Calculated properties

Ba3Ti2O7 in No. 42 / AM05 / electron effective mass: 1.04 m_0
SnGe3S2Se2 in No. 6 / rev-vdW-DF2 / smallest first-neighbour distance of germanium: 2.409 Å / largest Ge–ligand distance in the first coordination shell: 2.645 Å
Ga6AsN5 in No. 157, biaxially strained by +1.2% in the (0001) plane / HSE06@PBE / theoretical Eg: 2.0 eV
Li2PbPSb in P4mm / PET-MAD-S 1.6 (machine-learned potential) / heat of formation: -0.2 eV/atom
zinc-blende CdTe in F-43m, +2% biaxial strain in the (111) plane / CHGNet 0.3.0+D3(BJ) (machine-learned potential) / cell volume per atom: 34 Å³/atom [measured: unstrained CdTe (F-43m): volume 34.01 Å³/atom (diffraction)]
SiSn in No. 194 / PBE / average DOS within approximately ±0.2 eV of the Fermi level: 0.526 states/eV per atom / average band velocity magnitude at EF: 9.442 10⁵ m/s / energy relative to the P-3m1 phase: 147.2 meV/atom
FeCoNi in Amm2, +3% biaxial strain in the (001) plane / PBEsol / largest Ni–ligand distance in the first coordination shell: 2.543 Å / strain component in the direction normal to (001): -2.522 %
SrBaRhO4 in No. 107 / MACE-MPA-0 (machine-learned potential) (remark: without LO-TO splitting) / maximum zone-center phonon frequency (no LO-TO splitting): 482 cm⁻¹
MoGeC2 in No. 156 / PET-OMAD-S (machine-learned potential) / cell volume per atom: 12 Å³/atom
MgSnO3 in No. 155 / PBE+D3 / theoretical min. direct gap: 2.361 eV
2H-WSe2 in No. 194, biaxially strained by -1% in the (0001) plane / PET-OMat-S+D3(BJ) (machine-learned potential) / energy difference ΔE with respect to the unstrained lattice: 2.811 meV/atom / average in-plane stress (tensile positive): -2.298 GPa
In2Mn2N3Cl3 in No. 187 / PBE / cell volume per atom: 17 Å³/atom
LuAuGe in P63mc, +0.75% uniaxial strain along [11-20] / PBE / theoretical Eg: 0.0 eV
HgZnS2 in No. 3 / HSE06@PBE / theoretical min. direct gap: 1.427 eV
ScInN2 in No. 156 / PBEsol / cell volume per atom: 15 Å³/atom
Nb2Cd3As4 in No. 215 / PBEsol / cell volume per atom: 24 Å³/atom